chalcopyrite CdGeP2 (I-42d) | PBE+D3 (remark: of the electrons alone, at long wavelengths) | refr. index 3.52 | birefringence Δn 0.0404; vs observed: refractive index = 3.15 (chalcopyrite, at 10600 nm), size of the birefringence = 0.0135 (at 2100 nm, optically positive, prism)
spinel zinc gallate (No. 227), lattice parameters and atomic positions from r2SCAN+rVV10 | r²SCAN (remark: of the electrons alone, at long wavelengths) | refr. index 1.96 | birefringence Δn 0.000; vs observed: refractive index = 1.948 (spinel, single crystal, at 600 nm, ellipsometry)
spinel cadmium chromium selenide (No. 227) | PBE0 (remark: of the electrons alone, at long wavelengths) | refr. index 2.92 | birefringence Δn 0.000; vs observed: refractive index = 3.02 (spinel, 298 K)
monoclinic lithium carbonate | revPBE (remark: of the electrons alone, at long wavelengths) | refr. index 1.52 | birefringence Δn 0.160; vs observed: refractive index = 1.43 (monoclinic, at 589 nm, lower of two listed values)
herzenbergite (tin monosulfide), lattice parameters and atomic positions from r2SCAN+rVV10 | r2SCAN+rVV10 with independent particles and HSE06's gap (remark: at long wavelengths) | refr. index 3.49 | birefringence Δn 0.199; vs observed: SnS (Pnma): refractive index = 3.6 (single crystal, doped, infrared reflectivity)
CsCl-type CsI (Pm-3m) | BLYP (remark: of the electrons alone, at long wavelengths) | refr. index 1.72 | birefringence Δn 0.000; vs observed: refractive index = 1.8 (298 K, unactivated)
Ca2 H2 Mg5 O24 Si8 (No. 12) | HSE06+D3 (remark: of the electrons alone, at long wavelengths) | refr. index 1.61 | birefringence Δn 0.0281; vs observed: refractive index = 1.622 (tremolite, single crystal, at 589 nm, mean of the principal indices), size of the birefringence = 0.027 (tremolite, at 589 nm, mean birefringence)
γ-CuBr (F-43m) | revPBE+D3 (remark: of the electrons alone, at long wavelengths) | refr. index 2.43 | birefringence Δn 0.000; vs observed: refractive index = 2.117 (at 589.3 nm)
lithium metagermanate (No. 36) | revPBE+D3 (remark: of the electrons alone, at long wavelengths) | refr. index 1.74 | birefringence Δn 0.0491; vs observed: refractive index = 1.73 (orthorhombic, at 589 nm)
diopside (calcium magnesium metasilicate) | revPBE (remark: of the electrons alone, at long wavelengths) | refr. index 1.72 | birefringence Δn 0.0419; vs observed: refractive index = 1.695 (powder, white light), size of the birefringence = 0.029 (diopside, single crystal, natural gem material)
Al1 Be1 H1 O5 Si1 (No. 14), lattice parameters and atomic positions from r2SCAN+rVV10 | r²SCAN (remark: of the electrons alone, at long wavelengths) | refr. index 1.66 | birefringence Δn 0.0198; vs observed: refractive index = 1.655 (euclase, single crystal, at 589 nm, single value), size of the birefringence = 0.019 (euclase, single crystal, at 589 nm)
beta-lead fluoride, r²SCAN-relaxed geometry | r2SCAN with spin-orbit coupling, by independent particles and with the shift to HSE06's gap, at 589 nm | refr. index 1.87 | birefringence Δn 0.000; vs observed: refractive index = 1.7611 (at 632.8 nm, 293 K, prism refractometer)